Simulation summary

orthorhombic N3 Pb3 V1 in #63
functional: GGA-PBE
volume: 19.1 Å³ per atom

orthorhombic Pb1 S1 Se1 Sn1 in #25, (001) in-plane biaxial strain of -0.75%
functional: PET-OMat-S (machine-learned potential)
volume: 28.0 Å³ per atom

CaSi2 in I41/amd
functional: LDA
volume: 19.4 Å³ per atom
measured: CaSi2 (P-3m1): volume = 22.25 Å³/atom (diffraction)

monoclinic Hf1 S2 Se2 Zr1 in #6
functional: PBE+D3(BJ)
volume: 23.0 Å³ per atom